First-principles data

CoNiIn2 (space group No. 123), under biaxial strain of -2.4% in the (001) plane by GGA-PBEsol → ε⊥ (normal to the (001) plane) 4.076 %
B2 NiAl (space group Pm-3m) by GGA-PBE → volume per atom 12.1 A^3/atom; vs experimental value: volume = 11.96 Å³/atom (diffraction)
PbSi2N4 (space group Pm) by PET-MAD-S 1.6 (machine-learned potential) → enthalpy of formation -0.28 eV atom⁻¹
K2LiGaH6 (space group Fm-3m), at 3 GPa by PET-OMAD-S (machine-learned potential) → volume per atom 10.5 A^3/atom
AlBNP (space group No. 187) by DFT-LDA → lowest zone-center optical phonon frequency (negative if imaginary) 52.59 cm-1
W2SSe3, sheet, -0.8% uniaxial strain in its plane, at right angles to a shortest lattice vector by HSE06@PBE → calculated E_gap 2.10 eV
Mg6AgSb (space group No. 38) by PET-OMat-S (machine-learned potential) → enthalpy of formation -0.09 eV atom⁻¹
TiHf (space group No. 166) by GGA-PBEsol → N(E) within ~0.2 eV of EF 1.620 states/eV per atom, average Fermi velocity 3.782 10⁵ m/s, ΔE relative to Pmm2 107.8 meV per atom